formula, space group, case, functional, remark, result, measured
Sn3SiO8, R-3, -3% biaxial strain in the (10-10) plane, PET-OMat-S (machine-learned potential), -, volume 10.0 Å^3/atom, -
CdZn3S2Te2, No. 115, "(001) biaxial strain, ε = +0.8%", DFT-LDA, -, electron effective mass m* 0.10 m₀, -
YCoO3, R-3c, -, GGA-PBEsol, -, volume 10.0 Å^3/atom, -
sodium iron arsenide, No. 129, uniaxial strain ∥ [001]: +2%, WC, doubtful, DOS within ~0.2 eV of E_F 0.538 states/eV per atom; energy relative to the unstrained structure 1.390 meV atom⁻¹; σ_uniaxial (tensile > 0) 0.980 GPa, -
Li2Pd3TeO8, R-3m, -, r²SCAN+rVV10, -, volume 11.8 Å^3/atom, -
TaWS2Se2, No. 156, "(0001) biaxial strain, ε = -3%", PBE+D3(BJ), -, volume 18.3 Å^3/atom, -
fluorite-type PtSn2, -, -, GGA-PBEsol, -, volume 22.4 Å^3/atom, volume 22.25 Å³/atom (diffraction)
ZrPtS2Se2, P2/m, -, r²SCAN+D3(BJ)-ATM, -, directional harmonic mean hole mass ⟨1/m_h*⟩⁻¹ 0.590 m₀, -
GeSi4C5, Cm, -, GGA-PBE, -, directional harmonic mean hole mass ⟨1/m_h*⟩⁻¹ 0.469 m₀, -
MgCu3, No. 65, -, GGA-PBE, -, ΔH_f 0.00 eV atom⁻¹, -
sodium ferrite, No. 12, -, AM05, -, largest local magnetic moment (spin contribution) 3.778 μ_B, "NaFeO2 (β, Pna21): ordered moment 4.2 μB (for Fe, 290 K)"
La2TiCrCo15, No. 160, -, GGA-PBE, -, volume 13.3 Å^3/atom, -
antifluorite dimagnesium germanide, -, external pressure of 3 GPa, GGA-PBE, -, directional harmonic mean hole mass ⟨1/m_h*⟩⁻¹ 0.131 m₀, "Mg2Ge (CaF2 type, Fm-3m) at ambient pressure: hole mass 0.31 m_e (two degenerate upper valence bands, single value)"
Li2Sb2O3Te3, No. 146, uniaxial strain ∥ [0001]: -1%, GGA-PBEsol, -, lattice constant a 5.635 Å; lattice parameter c 22.34 Å; mass per unit volume 5.580 g/cc; mean nearest-neighbor separation 2.342 Å; minimum first-shell coordination distance d_min of Te 2.932 Å; distance from Te to its farthest first-shell neighbor 3.339 Å, -
BaPb2S3, No. 164, -, WC, -, computed bandgap 1.09 eV, -
PdPt3SiGe3, Pm, -, GGA-PBE, doubtful: it includes the strain energy of another functional's geometry, ΔH_f -0.49 eV atom⁻¹, -
Sn2SSe, -, atomically thin sheet, GGA-PBEsol, -, CBM depth below vacuum 3.40 eV, -
copper scandium oxide, No. 187, external pressure of 2.5 GPa, rigid-ion Morse (force field), -, volume 11.0 Å^3/atom, "CuScO2 (P63/mmc) at ambient pressure: volume 12.79 Å³/atom (250 K, diffraction)"
Sn3SSe2, No. 65, -, GGA-PBEsol, -, total energy with respect to the I4/mmm-ordered phase 1.597 meV atom⁻¹, -
RePdAgIn, No. 216, -, GGA-PBEsol, -, DOS at E_F 0.629 states/eV per atom; average electron speed at the Fermi level 4.043 10⁵ m/s; near-E_F spin polarization -1.14 %; largest local magnetic moment (spin contribution) 1.560 μ_B, -
CoNiF4, No. 14, uniaxial strain ∥ [010]: -0.75%, SevenNet-l3i5 (machine-learned potential), -, volume 11.9 Å^3/atom, -
GaAlAs2, No. 156, "(0001) biaxial strain, ε = +1.2%", GGA-PBEsol, -, electron effective mass m* 0.07 m₀, -
BaO6BrCl, Cc, +0.8% biaxial strain in the (010) plane, GGA-PBEsol, -, computed bandgap 4.15 eV, -
ScInN2, No. 166, "(11-20) biaxial strain, ε = +2%", GGA-PBEsol, without LO-TO splitting, highest Γ-point phonon frequency 560 1/cm, -
CuPt-ordered InGaP2, No. 160, uniaxial strain ∥ [0001]: +0.5%, GLLB-SC, -, directional harmonic mean hole mass ⟨1/m_h*⟩⁻¹ 0.218 m₀, -
niobium monophosphide, No. 109, "(100) biaxial strain, ε = -4.5%", B3LYP, -, computed bandgap 0.00 eV, "unstrained NbP (non-centrosymmetric tetragonal, I41md): band gap 0 eV (metallic, no gap)"
FeNi5, No. 164, -, PET-OMat-S (machine-learned potential), -, compression modulus 177 GPa, -
Al3Ge, P63/mmc, -, MACE-MPA-0 (machine-learned potential), -, softest optical mode frequency at q = 0 (negative if unstable) 55.79 1/cm, -
Mg3B5C, Amm2, -2.4% biaxial strain in the (010) plane, AM05, -, computed bandgap 0.00 eV, -
cuprous aluminum tetrabromide, No. 65, -, PBE+D3(BJ), -, volume 24.6 Å^3/atom, "CuAlBr4 (P-42c): volume 29.04 Å³/atom (293 K, diffraction)"
GeSi3O8, No. 71, +1.5% [010]/[001] shear strain, HSE06 hybrid DFT, -, computed bandgap 5.43 eV, -
Na2Zn3Te4, No. 215, "(111) biaxial strain, ε = +0.5%", MACE-MPA-0 (machine-learned potential), -, "energy relative to the unstrained structure 0.206 meV atom⁻¹; average in-plane normal stress (+ tensile, − compressive) 0.211 GPa", -